Calculated properties

DFT-PBE gives 4H-silicon carbide (+2.4% (0001) biaxial strain) a cell volume per atom of 11.0 Å³ per atom. In experiments on unstrained SiC (24-layer polytype, R3m), the volume is 10.37 Å³/atom (diffraction). revPBE gives Ag<sub>2</sub>Al<sub>2</sub>CuIr (P-4m2, No. 115) a cell volume per atom of 18.6 Å³ per atom. PET-OMat-S (machine-learned potential) predicts that Bi<sub>2</sub>GeSeTe<sub>3</sub> (Imm2, No. 44) has a cell volume per atom of 34.1 Å³ per atom. DFT-PBE gives β-manganese monoboride a cell volume per atom of 8.3 Å³ per atom. Measurements on it find a volume of 8.59 Å³/atom (300 K, diffraction).